PBE0 predicts that WMo3O12 (space group Pm) (+0.5% biaxial strain in the (001) plane) has a calculated min. direct gap of 4.410 eV.

GLLB-SC gives indium monoselenide (InSe) (space group R3m) a calculated min. direct gap of 0.861 eV. Experimentally, it has a smallest direct gap of 1.35 eV (rhombohedral).

optB88-vdW gives TiWO$_5$ (space group Pm) (+2% biaxial strain in the (001) plane) a calculated min. direct gap of 1.471 eV.

LDA gives InScN$_2$ (space group P3m1) (at 9 GPa) a calculated min. direct gap of 1.022 eV.

LDA predicts that 2H-silicon carbide (space group P6$_3$mc) has a calculated min. direct gap of 3.867 eV. In experiments on SiC (3C, F-43m), the smallest direct gap is 5.8 eV (X5v-X1c critical point transition, assigned with band calculation, reflectivity).

r2SCAN+D3(BJ) predicts that wurtzite GaN (space group P63mc) has a calculated min. direct gap of 2.380 eV. Experiment gives GaN (P63mc) a band gap of 3.4 eV (hexagonal).

HSE06 gives half-Heusler yttrium platinum antimonide (-2% biaxial strain in the (001) plane) a calculated min. direct gap of 1.115 eV. Measurements on unstrained YPtSb (F-43m) find a band gap of 0.16 eV (high-temperature resistivity).

PBE predicts that GaBAs$_2$ (space group R3m) (at 3 GPa) has a calculated min. direct gap of 0.249 eV.